Computed values

- LiMgMnIn13GaAs16 [C2], (011) surface: r²SCAN (remark: on the MgIn3As4 side of (011), with the saddle 0.16 eV below the gas) H2O dissociation barrier starting from the gas-phase molecule at the r2SCAN level 0.00 eV
- monoclinic BaBiCl5 [C2/c, No. 15], non-spin-polarized: HSEsol cell volume per atom 36.0 Å3/atom
- LiZr2Zn3 [R-3m]: r²SCAN average vacancy-set energy 1.66 eV
- rhombohedral Ga2(SeO4)3 [R-3, No. 148]: r²SCAN cell volume per atom 13.6 Å3/atom
- Au2HfAl [Fm-3m]: r²SCAN ΔH_f -0.52 eV per atom
- tetragonal TiRh3Ga2 [P4/nmm, No. 129]: r²SCAN-L ΔH_f -0.79 eV per atom
- monoclinic CuHgBe2GaTe5 [P2_1, No. 4]: r²SCAN+rVV10 cell volume per atom 26.3 Å3/atom
- Hf6Zr8N19 [C2/m]: r²SCAN rigidity modulus 111 GPa, elastic modulus 280 GPa
- KTaMoO6 [Cc]: r²SCAN ΔH_f -2.58 eV per atom
- hexagonal Ti3CoNi2Ga3 [P-62c, No. 190]: r²SCAN ΔH_f -0.56 eV per atom
- orthorhombic Cd2PI [Pna2_1, No. 33]: r²SCAN compression modulus 32 GPa
- monoclinic Sr2RuTaO6 [P2_1/c, No. 14]: r²SCAN rigidity modulus 75 GPa, elastic modulus 199 GPa
- V2Mo2O11 [P21/m]: r²SCAN magnetization M 0.00 μB/atom
- rhombohedral Sr3O2(OH)2 [R-3m, No. 166]: r²SCAN+rVV10 rigidity modulus 29 GPa, elastic modulus 75 GPa
- Ta2ReFeAl2 [Cmcm], (110) surface: r²SCAN WF 4.10 eV
- monoclinic Al2O3 [P2_1/c, No. 14], (10-2) surface plane: r²SCAN γ_surf 1.47 J/m2 [lab value: Al2O3 (phase not stated): mean surface energy = 0.905 J/m² (face)]
- rhombohedral CoAl3O6 [R3, No. 146]: r²SCAN+U ΔH_f -2.83 eV per atom
- TaNi12CuZn2 [I4/mmm], (111) surface: r²SCAN γ_surf 2.14 J/m2
- tetragonal AlTaO4 [I4_1/a, No. 88]: r²SCAN cell volume per atom 9.6 Å3/atom [lab value: AlTaO4 (C2/m): volume = 11.73 Å³/atom (diffraction)]
- orthorhombic Nb3O7F [Cmmm, No. 65]: r²SCAN+rVV10 cell volume per atom 12.0 Å3/atom
- orthorhombic Sr2Si5N8 [Pnma, No. 62]: an estimate of Ce³⁺'s light (PBEsol ΔSCF and a learned potential's force constants) estimated Ce³⁺ Stokes shift 0.39 eV, estimated bandwidth of each component of the Ce³⁺ emission doublet at 300 K 252 meV
- monoclinic BeAl2SiO6 [P2_1/c, No. 14]: r²SCAN+rVV10 compression modulus 219 GPa
- Cu2MgSiTe4 [I-42m]: r²SCAN+rVV10 cell volume per atom 27.4 Å3/atom
- hexagonal V2AlB6 [P6/mmm, No. 191]: r²SCAN ΔH_f -0.51 eV per atom
- monoclinic S4O11 [P2_1, No. 4]: HSE calculated bandgap energy 4.76 eV
- cubic K3SbS3 [P2_13, No. 198]: r²SCAN+rVV10 ΔH_f -1.18 eV per atom
- trigonal BSCl [P321, No. 150]: optB86b-vdW sliding energy barrier 0.10 meV/Å^2, sliding energy barrier (higher value if there are two interlayer gaps) 0.15 meV/Å^2
- trigonal SrPbCdF6 [P-3m1, No. 164]: r²SCAN+rVV10 calculated lowest direct bandgap 4.38 eV
- Cs2NaYBr6 [I4/m], (100) surface: r²SCAN E_vac − E_VBM 6.67 eV
- tetragonal BaPtSi [I4_1md, No. 109]: r²SCAN compression modulus 75 GPa
- tetragonal LuCo2P2 [I4/mmm, No. 139], (001) surface plane: r²SCAN γ_surf 1.61 J/m2
- orthorhombic Mn2Ni3Ga [Immm, No. 71]: r²SCAN volumetric mass density 8.09 g/cc, cohesive energy E_c 4.21 eV per atom, D(E_F) 0.653 per eV per atom